NaCHN4·H2O (Pmma): calculated and measured properties

### Volume
| source | value | notes |
|---|---|---|
| rev-vdW-DF2 | 10.27 Å³/atom | calculated |
| HSE06+D3 | 10.23 Å³/atom | calculated |
| PET-MAD-S 1.6+D3(BJ) (machine-learned potential) | 10.09 Å³/atom | calculated |
| r2SCAN+rVV10 | 10.03 Å³/atom | calculated |
| r2SCAN+D3(BJ) | 9.94 Å³/atom | calculated |
| experiment | 10.64 Å³/atom | diffraction |